Computed values

PBEsol predicts that LiHSe [#9] has a low-frequency dielectric constant of 6.
HSE12s gives NbO [Pm-3m] (+1% uniaxial strain along [111]) a calculated electronic band gap of 0.0 eV. As measured, unstrained NbO (Pm-3m) has a band gap of 0 eV (a metal, no gap).
optB88-vdW gives Si2Te [#63] (at 8 GPa) an electronic DOS in a window of about ±0.2 eV centered on the Fermi energy of 0.261 states/eV per atom.
r2SCAN predicts that YZrSb [#129] has a frequency of the lowest Γ-point optical mode (negative values denote imaginary frequencies) of 88.98 1/cm.
PET-MAD-S 1.6 (machine-learned potential) predicts that PbTe [P63/mmc] has a volume of 35 Å³/atom. Measurements on PbTe (Fm-3m) find a volume of 33.61 Å³/atom (298 K, diffraction).
Stillinger-Weber (force field) predicts that Cd2HgZn2Te5 [#160] has a volume of 32 Å³/atom.
PBEsol predicts that Ba2MgCd3Ge4 [#21] (+0.5% biaxial strain in the (001) plane) has a frequency of the lowest Γ-point optical mode (negative values denote imaginary frequencies) of 31.16 1/cm.
PBEsol gives V2Pd [#227] an electronic DOS in a window of about ±0.2 eV centered on the Fermi energy of 1.095 states/eV per atom, a VRH shear modulus G of 74.13 GPa, a Young's modulus (Voigt–Reuss–Hill average) of 197.5 GPa, a direction-averaged Drude plasma frequency of 4.216 eV, a ρ_0λ averaged over transport directions of 8.216 10⁻¹⁶ Ω m² and an energy relative to the P4/nmm phase of 99.13 meV atom⁻¹.
r2SCAN predicts that HfRhPdCu [#47] has a volume of 15 Å³/atom.
r²SCAN+SOC gives Ba4AgAs [P2/m] an electronic DOS in a window of about ±0.2 eV centered on the Fermi energy of 0.868 states/eV per atom.
PBEsol predicts that TaNbCo6Al4 [#139] (remark: without LO-TO splitting) has a highest optical phonon frequency at Γ of 405 1/cm.
optB88-vdW predicts that L11 PtPd (remark: without LO-TO splitting) has a highest optical phonon frequency at Γ of 207 1/cm.